Simulation summary

[rev-vdW-DF2] SnGeSTe (Pmc21): theoretical density = 5.373 g/cm^3, mean nearest-neighbour (NN) spacing = 2.652 Å, lattice parameter along the a axis = 4.021 Å, lattice constant b = 4.913 Å, c-axis lattice parameter = 10.98 Å, average distance between S and its 3 nearest neighbours = 2.566 Å
[DFT (PBE)] Ga2AlInP4 (P-42m), (1,1) superlattice: theoretical density = 3.797 g/cm^3, mean nearest-neighbour (NN) spacing = 2.414 Å, lattice parameter along the a axis = 5.611 Å, c-axis lattice parameter = 5.627 Å, average distance between Al and its 4 nearest neighbours = 2.394 Å, average distance between In and its 4 nearest neighbours = 2.533 Å
[DFT (r2SCAN)] tausonite (strontium titanate): theoretical density = 5.084 g/cm^3, mean nearest-neighbour (NN) spacing = 2.119 Å, lattice parameter along the a axis = 3.913 Å, average distance between Sr and its 12 nearest neighbours = 2.767 Å; vs measured: density 5.13 g/cm³ (isometric, single crystal), a = 3.905 Å (cubic perovskite, single crystal, XRD)
[DFT (r2SCAN)] HfZrSn2O8 (P-1), 1 + 1 superlattice: theoretical density = 7.076 g/cm^3, mean nearest-neighbour (NN) spacing = 2.067 Å, lattice parameter along the a axis = 4.803 Å, lattice constant b = 5.779 Å, c-axis lattice parameter = 5.797 Å, average distance between Hf and its 6 nearest neighbours = 2.082 Å
[DFT (PBE)] Sc2TaNbAuAg (Cm), (1,1) superlattice: theoretical density = 9.592 g/cm^3, mean nearest-neighbour (NN) spacing = 2.964 Å, lattice parameter along the a axis = 12.89 Å, lattice constant b = 3.045 Å, c-axis lattice parameter = 6.071 Å, cell angle beta (conventional cell) = 103.7 °
[DFT (PBE)] Sc2AlGaN4 (P4/mmm), (2,2) superlattice: theoretical density = 4.787 g/cm^3, mean nearest-neighbour (NN) spacing = 2.157 Å, lattice parameter along the a axis = 3.091 Å, c-axis lattice parameter = 17.62 Å, average distance between Ga and its 6 nearest neighbours = 2.215 Å, average distance between Al and its 6 nearest neighbours = 2.167 Å
[DFT (PBEsol)] Y2Fe2CuNi6Pt (P-6m2), (1,1) superlattice: theoretical density = 8.962 g/cm^3, mean nearest-neighbour (NN) spacing = 2.477 Å, lattice parameter along the a axis = 4.932 Å, c-axis lattice parameter = 7.919 Å, average distance between Pt and its 6 nearest neighbours = 2.498 Å, average distance between Cu and its 6 nearest neighbours = 2.405 Å
[DFT (PBE)] In2AlGaO6 (R3), (1,1) superlattice: theoretical density = 6.353 g/cm^3, mean nearest-neighbour (NN) spacing = 1.976 Å, lattice parameter along the a axis = 5.265 Å, c-axis lattice parameter = 13.80 Å, average distance between Al and its 6 nearest neighbours = 1.964 Å, average distance between Ga and its 6 nearest neighbours = 2.053 Å
[DFT (PBE)] Pb4C2SnGe (P3m1), (2,2) superlattice: theoretical density = 8.434 g/cm^3, mean nearest-neighbour (NN) spacing = 2.484 Å, lattice parameter along the a axis = 3.681 Å, c-axis lattice parameter = 35.03 Å, average distance between Ge and its 4 nearest neighbours = 3.083 Å, average distance between Sn and its 4 nearest neighbours = 3.393 Å
[DFT (LDA)] ZrTiCl2F2 (P-3m1), (2,2) superlattice: theoretical density = 3.434 g/cm^3, mean nearest-neighbour (NN) spacing = 2.123 Å, lattice parameter along the a axis = 4.158 Å, c-axis lattice parameter = 16.02 Å, average distance between Ti and its 2 nearest neighbours = 1.954 Å, average distance between Zr and its 2 nearest neighbours = 2.050 Å
[DFT (PBEsol)] chalcopyrite silver aluminum sulfide: theoretical density = 3.995 g/cm^3, mean nearest-neighbour (NN) spacing = 2.324 Å, lattice parameter along the a axis = 5.627 Å, c-axis lattice parameter = 10.45 Å, average distance between S and its 4 nearest neighbours = 2.386 Å; vs measured: density 3.94 g/cm³ (chalcopyrite), a = 5.707, c = 10.28 Å (chalcopyrite, 298 K)
[DFT (PBEsol)] TiCrCoNiSb2 (R3m), (1,1) superlattice: theoretical density = 7.756 g/cm^3, mean nearest-neighbour (NN) spacing = 2.461 Å, lattice parameter along the a axis = 4.137 Å, c-axis lattice parameter = 19.98 Å, average distance between Co and its 8 nearest neighbours = 2.499 Å, average distance between Ni and its 8 nearest neighbours = 2.548 Å
[DFT (LDA)] Li2SeO3 (Cc): theoretical density = 3.617 g/cm^3, mean nearest-neighbour (NN) spacing = 1.789 Å, lattice parameter along the a axis = 5.240 Å, lattice constant b = 8.942 Å, c-axis lattice parameter = 5.971 Å, cell angle beta (conventional cell) = 112.4 °
[DFT (LDA)] Co4AgAuZn2 (P2/m), (1,1) superlattice: theoretical density = 11.31 g/cm^3, mean nearest-neighbour (NN) spacing = 2.492 Å, lattice parameter along the a axis = 4.416 Å, lattice constant b = 2.643 Å, c-axis lattice parameter = 8.617 Å, cell angle beta (conventional cell) = 101.5 °
[DFT (PBEsol)] LiCdB2 (P-3m1), 2 + 2 superlattice: theoretical density = 4.836 g/cm^3, mean nearest-neighbour (NN) spacing = 2.009 Å, c-axis lattice parameter = 6.481 Å, average distance between Cd and its 3 nearest neighbours = 2.415 Å
[DFT (PBEsol)] PbSiSn2 (R3m): theoretical density = 6.106 g/cm^3, mean nearest-neighbour (NN) spacing = 2.677 Å, lattice parameter along the a axis = 4.462 Å, c-axis lattice parameter = 22.37 Å, average distance between Sn and its 4 nearest neighbours = 2.759 Å
[DFT (PBE)] cubic lanthanum titanium trioxide (Pm-3m): theoretical density = 6.301 g/cm^3, mean nearest-neighbour (NN) spacing = 2.141 Å, lattice parameter along the a axis = 3.955 Å, average distance between Ti and its 6 nearest neighbours = 1.978 Å; vs measured: a = 3.92 Å (diffraction)
[DFT (PBEsol)] Ca2Mg2As2IBr (Pmm2), (2,2) superlattice: theoretical density = 2.975 g/cm^3, mean nearest-neighbour (NN) spacing = 2.695 Å, lattice parameter along the a axis = 4.542 Å, lattice constant b = 4.715 Å, c-axis lattice parameter = 25.30 Å, average distance between I and its 4 nearest neighbours = 3.097 Å
[DFT (r2SCAN)] BaSrHfSnO6 (F-43m), (1,1) superlattice: theoretical density = 7.353 g/cm^3, mean nearest-neighbour (NN) spacing = 2.229 Å, lattice parameter along the a axis = 8.235 Å, average distance between Hf and its 6 nearest neighbours = 2.060 Å, average distance between Sn and its 6 nearest neighbours = 2.058 Å
[DFT (PBEsol)] Co3Ni3N2 (P321), 1 + 1 superlattice: theoretical density = 8.479 g/cm^3, mean nearest-neighbour (NN) spacing = 1.847 Å, lattice parameter along the a axis = 4.479 Å, c-axis lattice parameter = 4.293 Å, average distance between Ni and its 2 nearest neighbours = 1.879 Å, average distance between Co and its 2 nearest neighbours = 1.827 Å
[DFT (LDA)] K4BrClI2 (P21/m), (2,2) superlattice: theoretical density = 3.171 g/cm^3, mean nearest-neighbour (NN) spacing = 3.182 Å, lattice parameter along the a axis = 8.001 Å, lattice constant b = 4.593 Å, c-axis lattice parameter = 15.22 Å, cell angle beta (conventional cell) = 100.3 °
[DFT (PBE)] MnP-type platinum monogermanide: theoretical density = 13.20 g/cm^3, mean nearest-neighbour (NN) spacing = 2.510 Å, lattice parameter along the a axis = 5.823 Å, lattice constant b = 3.743 Å, c-axis lattice parameter = 6.181 Å, average distance between Pt and its 10 nearest neighbours = 2.774 Å; vs measured: a = 5.732, b = 3.701, c = 6.088 Å (diffraction, on the paper's own axes)
[DFT (PBEsol)] B4AsPSb2 (R3m), (1,1) superlattice: theoretical density = 5.366 g/cm^3, mean nearest-neighbour (NN) spacing = 2.072 Å, lattice parameter along the a axis = 3.499 Å, c-axis lattice parameter = 34.38 Å, average distance between As and its 4 nearest neighbours = 2.108 Å, average distance between P and its 4 nearest neighbours = 2.062 Å
[PBE+D3(BJ)] VSnSe2S2 (P3m1), (2,2) superlattice: theoretical density = 5.147 g/cm^3, mean nearest-neighbour (NN) spacing = 2.519 Å, lattice parameter along the a axis = 3.555 Å, c-axis lattice parameter = 11.54 Å, average distance between S and its 3 nearest neighbours = 2.474 Å, average distance between Se and its 3 nearest neighbours = 2.610 Å
[DFT (PBE)] La4Sb2F4BrCl (Pmm2), (1,1) superlattice: theoretical density = 5.973 g/cm^3, mean nearest-neighbour (NN) spacing = 2.759 Å, lattice parameter along the a axis = 4.370 Å, lattice constant b = 8.743 Å, c-axis lattice parameter = 7.207 Å, average distance between Cl and its 9 nearest neighbours = 3.146 Å
[DFT (PBE)] Hg4Se2TeS (P3m1), (2,2) superlattice: theoretical density = 7.418 g/cm^3, mean nearest-neighbour (NN) spacing = 2.694 Å, lattice parameter along the a axis = 4.454 Å, c-axis lattice parameter = 29.19 Å, average distance between Te and its 4 nearest neighbours = 2.833 Å, average distance between S and its 4 nearest neighbours = 2.657 Å
[DFT (r2SCAN)] Li4Ag2BiSb (P-4m2), (2,2) superlattice: theoretical density = 6.363 g/cm^3, mean nearest-neighbour (NN) spacing = 2.879 Å, lattice parameter along the a axis = 4.726 Å, c-axis lattice parameter = 13.42 Å, average distance between Bi and its 8 nearest neighbours = 2.931 Å, average distance between Sb and its 8 nearest neighbours = 2.865 Å
[r²SCAN+D3(BJ)] In3GaTe2SeS (P3m1), (2,2) superlattice: theoretical density = 5.301 g/cm^3, mean nearest-neighbour (NN) spacing = 2.657 Å, lattice parameter along the a axis = 4.066 Å, c-axis lattice parameter = 34.15 Å, average distance between Se and its 3 nearest neighbours = 2.612 Å, average distance between S and its 3 nearest neighbours = 2.535 Å
[DFT (PBEsol)] IrPt (P-3m1), (4,4) superlattice: theoretical density = 22.03 g/cm^3, mean nearest-neighbour (NN) spacing = 2.703 Å, lattice parameter along the a axis = 2.727 Å, c-axis lattice parameter = 18.13 Å, average distance between Ir and its 12 nearest neighbours = 2.717 Å, average distance between Pt and its 12 nearest neighbours = 2.770 Å
[DFT (r2SCAN)] GaB2N3 (P3m1): theoretical density = 4.814 g/cm^3, mean nearest-neighbour (NN) spacing = 1.594 Å, lattice parameter along the a axis = 2.777 Å, c-axis lattice parameter = 6.889 Å, average distance between Ga and its 4 nearest neighbours = 1.853 Å
[DFT (PBEsol)] CsAuTe (Pmma): theoretical density = 6.578 g/cm^3, mean nearest-neighbour (NN) spacing = 2.980 Å, lattice parameter along the a axis = 5.896 Å, lattice constant b = 5.398 Å, c-axis lattice parameter = 7.257 Å, average distance between Cs and its 12 nearest neighbours = 3.958 Å; vs measured: a = 6.211, b = 5.327, c = 7.172 Å (diffraction, on the paper's own axes)
[DFT (PBE)] sederholmite (nickel selenide): theoretical density = 7.379 g/cm^3, mean nearest-neighbour (NN) spacing = 2.504 Å, lattice parameter along the a axis = 3.702 Å, c-axis lattice parameter = 5.220 Å, average distance between Se and its 6 nearest neighbours = 2.504 Å; vs measured: density 7.2 g/cm³ (hexagonal, 298 K), a = 3.66, c = 5.36 Å (NiAs type)